Simulation summary

formula & space group & case & method & remark & result & experiment \\
\hline
InSn(010) surface & C2/m, monoclinic & 11.5 Å film & PBE & - & D(E) averaged from about 0.2 eV below to about 0.2 eV above EF 0.413 states/eV per atom & - \\
Ru2PAs(010) surface & Pmc21, orthorhombic & 19.4 Å film & PBE & - & D(E) averaged from about 0.2 eV below to about 0.2 eV above EF 0.546 states/eV per atom & - \\
NbReSi(10-10) surface & P-62m, hexagonal & 17.8 Å film & PBE & - & D(E) averaged from about 0.2 eV below to about 0.2 eV above EF 0.570 states/eV per atom & - \\
1T-TiSe2 & P-3m1 & sheet, 2 layers & LDA & - & D(E) averaged from about 0.2 eV below to about 0.2 eV above EF 0.301 states/eV per atom & - \\
Ta2AsP & - & film with its surfaces parallel to the (010) planes, about 8 Å thick ({100} on the underlying tetragonal axes) & PW91 & - & D(E) averaged from about 0.2 eV below to about 0.2 eV above EF 0.630 states/eV per atom & - \\
NbWMoS6 & Cm, monoclinic & 2D form, 2 layers & PBEsol & - & D(E) averaged from about 0.2 eV below to about 0.2 eV above EF 0.376 states/eV per atom & - \\
Zr2TiNbN4(010) surface & C2/m, monoclinic & 4.7 Å film & PBEsol & - & D(E) averaged from about 0.2 eV below to about 0.2 eV above EF 0.563 states/eV per atom & - \\
ZrSnSe4 & C2/m & - & r²SCAN & - & D(E) averaged from about 0.2 eV below to about 0.2 eV above EF 0.176 states/eV per atom & - \\
CrAu4 & I4/m, tetragonal & - & PBE & - & D(E) averaged from about 0.2 eV below to about 0.2 eV above EF 0.498 states/eV per atom; spin polarization around the Fermi energy 28.21 %; largest on-site spin moment 3.359 Bohr magnetons & ordered moment = 3.2 μB (Au4X structure, for Cr, literature magnetic measurement) \\
HfCoNiSi2 & I-4m2 & (100) surface, 5.5 Å film & LDA & - & D(E) averaged from about 0.2 eV below to about 0.2 eV above EF 0.958 states/eV per atom; spin polarization around the Fermi energy -1.24 %; largest on-site spin moment 0.050 Bohr magnetons & - \\
MnP-type nickel monosilicide & Pnma, orthorhombic & - & LDA (VWN) & - & D(E) averaged from about 0.2 eV below to about 0.2 eV above EF 0.286 states/eV per atom & - \\
CoPd & - & film with its surfaces parallel to the (11-20) planes, about 8 Å thick, with Cu for the outermost Pd & PBEsol & - & D(E) averaged from about 0.2 eV below to about 0.2 eV above EF 1.071 states/eV per atom; spin polarization around the Fermi energy -80.13 %; largest on-site spin moment 1.875 Bohr magnetons & - \\
In2AuSb3(010) surface & Imm2, orthorhombic & 14.0 Å film & r²SCAN+rVV10 & - & D(E) averaged from about 0.2 eV below to about 0.2 eV above EF 0.395 states/eV per atom & - \\
calcium magnesium silicide(11-20) surface & P-6m2, hexagonal & 9.1 Å film & vdW-DF-C09 & - & D(E) averaged from about 0.2 eV below to about 0.2 eV above EF 0.598 states/eV per atom & - \\
IrNiSi2(100) surface & Pmn21, orthorhombic & 7.0 Å film & vdW-DF-C09 & - & D(E) averaged from about 0.2 eV below to about 0.2 eV above EF 0.504 states/eV per atom & - \\
elemental tin(001) surface & Cmce, orthorhombic & 12.9 Å film & PBEsol & doubtful & D(E) averaged from about 0.2 eV below to about 0.2 eV above EF 0.611 states/eV per atom & - \\
TaSTe & R3m, rhombohedral & - & revPBE & - & D(E) averaged from about 0.2 eV below to about 0.2 eV above EF 0.967 states/eV per atom; average Fermi velocity 2.178 10⁵ m/s & - \\
MnFe2(001) surface & Fmmm, orthorhombic & 6.0 Å film & PBE & - & D(E) averaged from about 0.2 eV below to about 0.2 eV above EF 1.373 states/eV per atom; spin polarization around the Fermi energy 10.21 %; largest on-site spin moment 2.250 Bohr magnetons & - \\
InGaNAs & R3m, rhombohedral & - & PBEsol & - & D(E) averaged from about 0.2 eV below to about 0.2 eV above EF 0.304 states/eV per atom; average Fermi velocity 4.542 10⁵ m/s & - \\
TaCu(11-20) surface & R-3m, rhombohedral & 6.9 Å film & WC & doubtful & D(E) averaged from about 0.2 eV below to about 0.2 eV above EF 0.809 states/eV per atom & - \\
WGeSi & Cmcm & - & PBEsol & - & D(E) averaged from about 0.2 eV below to about 0.2 eV above EF 0.156 states/eV per atom & - \\
VSnS4 & P2/m & - & LDA & - & D(E) averaged from about 0.2 eV below to about 0.2 eV above EF 0.512 states/eV per atom; spin polarization around the Fermi energy 27.62 %; largest on-site spin moment 0.482 Bohr magnetons & - \\
NbWTe4 & Cm, monoclinic & - & PBE & - & D(E) averaged from about 0.2 eV below to about 0.2 eV above EF 0.512 states/eV per atom & - \\
RuRhCoAl3(010) surface & Amm2, orthorhombic & 10.3 Å film & LDA & - & D(E) averaged from about 0.2 eV below to about 0.2 eV above EF 0.542 states/eV per atom & - \\